GGA-PBEsol run on Pb4HgSe2Te3 (R3m) finished: volume = 30.1 Å³/atom
GGA-PBEsol run on Nb6IrPd (I4/mmm) finished: volume = 16.7 Å³/atom
PET-OMAD-S (machine-learned potential) run on WV2SiC4 (P3m1) finished: volume = 11.3 Å³/atom
PET-MAD-S 1.6 (machine-learned potential) run on AlCd (P-3m1), 2 + 2 superlattice finished: volume = 19.3 Å³/atom
MACE-MPA-0 (machine-learned potential) run on ScPO4 (Cmmm) finished: volume = 9.7 Å³/atom; vs experiment: ScPO4 (I41/amd): volume = 10.43 Å³/atom (diffraction)
rVV10 run on Hf2SnS5Se (P3m1) finished: volume = 23.5 Å³/atom
r²SCAN run on Hf2In (P63/mmc) finished: volume = 21.5 Å³/atom
LDA run on PbSnTe2 (R3m), +2.4% uniaxial strain along [1-100] finished: volume = 32.7 Å³/atom
PET-MAD-S 1.6 (machine-learned potential) run on ordered CsCaSb0.25P0.25As0.5 (I4mm) finished: volume = 38.2 Å³/atom
PET-MAD-S 1.6+D3(BJ) (machine-learned potential) run on ordered Ga0.875Al0.125S (P3m1), -0.5% uniaxial strain along [11-20] finished: volume = 21.4 Å³/atom
vdW-DF2 run on ordered InP0.5As0.25Sb0.25 (P3m1), at 4 GPa finished: volume = 29.6 Å³/atom
GGA-PBEsol run on Ti5Cr (P-1) finished: volume = 15.6 Å³/atom
PET-OMAD-S (machine-learned potential) run on HfAuIn (F-43m) finished: volume = 21.7 Å³/atom
r²SCAN run on ordered In0.4Ga0.2Al0.4As (I-4m2) finished: volume = 25.0 Å³/atom
optB88-vdW run on Ga2AlP2As (P-3m1), at 6 GPa finished: volume = 17.0 Å³/atom
LDA run on ZrTiMoCu (F-43m) finished: volume = 15.5 Å³/atom
r²SCAN run on InAl2BSb4 (R3m) finished: volume = 28.1 Å³/atom
PET-OMat-S (machine-learned potential) run on Sr2HfO4 (Pbam), +1.5% biaxial strain in the (001) plane finished: volume = 15.5 Å³/atom
GGA-PBEsol run on HfScCu (I4mm) finished: volume = 18.4 Å³/atom
HSE run on Pt4Zn (I4/m) finished: volume = 14.9 Å³/atom
LDA run on CuAlSe2 (Pm), at 0.5 GPa finished: volume = 19.7 Å³/atom; vs experiment: CuAlSe2 (I-42d) at ambient pressure: volume = 21.54 Å³/atom (diffraction)
r²SCAN run on WGe2 (I4/mmm), -0.75% uniaxial strain along [100] finished: volume = 15.0 Å³/atom
mBEEF run on PtAl4Ga (P4/mmm) finished: volume = 17.6 Å³/atom
GFN1-xTB (tight binding) run on ordered Ge0.4Si0.6 (R3m) finished: volume = 22.9 Å³/atom
r²SCAN run on In2Ga3N4Sb (R3m) finished: volume = 16.6 Å³/atom
CHGNet 0.3.0 (machine-learned potential) run on AlB3N4 (P-4m2), +3.6% biaxial strain in the (001) plane finished: volume = 7.2 Å³/atom
PET-OMat-S (machine-learned potential) run on ordered Hf0.5Ti0.5PdW (Imm2), +0.75% uniaxial strain along [010] finished: volume = 17.4 Å³/atom
GGA-PBEsol run on Cs2Rb2TlBr5 (C2) finished: volume = 41.7 Å³/atom
GGA-PBEsol run on ordered TiPtGe0.25Si0.75 (I-42m) finished: volume = 16.8 Å³/atom
GGA-PBEsol run on WGeSi (C2/m) finished: volume = 14.1 Å³/atom
SG4 run on Pd6CuAg2Zn3 (P-1) finished: volume = 14.4 Å³/atom
r²SCAN run on ordered RhBiSe0.5S0.5 (P21) finished: volume = 20.5 Å³/atom